First-principles data

NiYSi3 [Cmmm, orthorhombic] / BLYP / formation energy -0.53 eV per atom
cryolite (sodium hexafluoroaluminate) / r2SCAN meta-GGA / formation energy -3.40 eV per atom [observed: formation enthalpy -3318 kJ/mol, or -3.4389 eV/atom (cryolite, 298 K)]
HgTlCl3 [Pnma, orthorhombic] / optB88-vdW / a-axis lattice constant 9.080 Å / unit-cell parameter b 4.329 Å / unit-cell edge length c 14.162 Å [observed: a = 9.16, b = 4.355, c = 14.04 Å (powder X-ray diffraction, on the paper's own axes)]
hexagonal lanthanum bromide / HSEsol / formation energy -2.27 eV per atom [observed: formation enthalpy -907.2 kJ/mol]
NdB6 [Pm-3m] / rVV10 / a-axis lattice constant 4.141 Å [observed: a = 4.128 Å (diffraction)]
Ga2BaSi2O8 [C2/c, monoclinic] / GGA-PBEsol / a-axis lattice constant 13.488 Å / unit-cell parameter b 13.245 Å / unit-cell edge length c 8.729 Å / β angle 100.80 degrees
spinel cadmium chromium selenide [Fd-3m, cubic] / BEEF-vdW / isotropic shear modulus 23.6 GPa / E (polycrystalline average) 62.7 GPa / isotropic transverse contraction ratio 0.327 / single-crystal elastic constant C11 81.2 GPa / single-crystal elastic constant C12 50.1 GPa / single-crystal elastic constant C13 50.1 GPa
pyrite iron disulfide / DFT-LDA / a-axis lattice constant 5.284 Å [observed: a = 5.4 Å (pyrite, polycrystal, natural mineral in ore, XRD Rietveld refinement)]
TlGaTe2 [I4/mcm] / r2SCAN meta-GGA / a-axis lattice constant 8.592 Å / unit-cell edge length c 6.888 Å [observed: a = 8.43, c = 6.858 Å (TlSe type, 298 K, X-ray powder diffraction)]
RbCoF3 [Pm-3m] / LAK / a-axis lattice constant 4.133 Å [observed: a = 4.116 Å (perovskite)]
mercuric chloride [Pnma, orthorhombic] / revPBE (remark: it relaxed far from the starting structure) / a-axis lattice constant 15.693 Å / unit-cell parameter b 8.480 Å / unit-cell edge length c 4.821 Å [observed: a = 12.776, b = 5.986, c = 4.333 Å (on the paper's own axes)]
zirconium trichloride [P63/mcm, hexagonal] / BEEF-vdW / formation energy -1.90 eV per atom [observed: ZrCl3 (phase not stated): formation enthalpy -179 kcal/mol (single crystal, 298.15 K)]
phenakite-type lithium molybdate / BEEF-vdW / a-axis lattice constant 14.559 Å / unit-cell edge length c 9.721 Å [observed: a = 14.338, c = 9.588 Å]
Heusler AlNbNi2 / PBE+D3 / volume 13.0 Å^3/atom
half-Heusler titanium cobalt antimonide [F-43m, cubic] / GGA-PBE / single-crystal elastic constant C33 260 GPa / single-crystal elastic constant C44 68.3 GPa / single-crystal elastic constant C66 68.3 GPa
Ba2NiWO6 [Fm-3m] / r²SCAN+D4 / Ni spin moment 1.68 μB [observed: ordered moment 2.3 μB (perovskite, for Ni, neutron diffraction)]
half-Heusler NiTiSb / r2SCAN meta-GGA / volume 17.3 Å^3/atom [observed: volume 16.92 Å³/atom (diffraction)]
trigonal lithium hexafluorozirconate / LAK (remark: without LO-TO splitting) / highest optical phonon frequency at Γ 575 cm-1
cobalt triantimonide [Im-3, cubic] / revPBE / bulk elastic modulus 80 GPa [observed: bulk modulus 84 GPa (skutterudite)]
D019 YAl3 [P63/mmc] / GGA-PBE / volume 19.8 Å^3/atom
α-nickel(II) sulfide [P63/mmc, hexagonal] / AM05 / isotropic shear modulus 23.4 GPa / E (polycrystalline average) 66.9 GPa / isotropic transverse contraction ratio 0.430 / single-crystal elastic constant C11 205 GPa / single-crystal elastic constant C12 157 GPa / single-crystal elastic constant C13 114 GPa
rhombohedral gallium fluoride / optB88-vdW / volume 11.6 Å^3/atom [observed: volume 11.77 Å³/atom (293 K, diffraction)]
beryl (Be3Al2Si6O18) / B3LYP / high-frequency relative permittivity 2.38
MnPb2O4 [P-421c, tetragonal] / DFT-LDA / volume 14.3 Å^3/atom [observed: volume 14.98 Å³/atom (diffraction)]